First-principles data

Formula  Symmetry  System  expt.  Theory  Remark  Result
Co3Pd4Ni3  Cm  uniaxial [100] strain of -0.8%  -  GGA-PBEsol  -  average volume per atom 12.2 Å3/atom
In4AsN3  Cm  -  -  GGA-PBEsol  -  average volume per atom 18.2 Å3/atom
indium monosulfide  R3m  -  InS (Pnnm): highest zone-centre phonon = 317.6 cm⁻¹ (single crystal, 300 K, Raman scattering)  PBE+D4  without LO-TO splitting  highest Γ-point phonon frequency 291 cm^-1
cubic CaRuO3  Pm-3m  -  CaRuO3 (Pnma): band gap = 0 eV (a metal, no gap)  HSE  -  calculated band gap 0.00 eV
Bi2InN3  P-3m1  -  -  GGA-PBEsol  -  mass density 10.47 g/cm³; average nearest-neighbor distance 2.446 Å; cell parameter a 3.501 Å; cell length c 8.592 Å; average distance from the Bi site to its 6 nearest neighbors 2.532 Å
RuWCN  Pmn21  -  -  PET-MAD-S 1.6 (machine-learned potential)  -  average volume per atom 10.4 Å3/atom
W3CrB8  P3m1  -  -  SevenNet-l3i5 (machine-learned potential)  -  softest optical mode frequency at q = 0 (negative if unstable) 63.95 cm^-1
WMoN2  Imm2  +2.4% uniaxial strain along [010]  -  MACE-MPA-0 (machine-learned potential)  -  E(ε) − E(0) 14.33 meV/atom; uniaxial stress σ (positive in tension) 19.26 GPa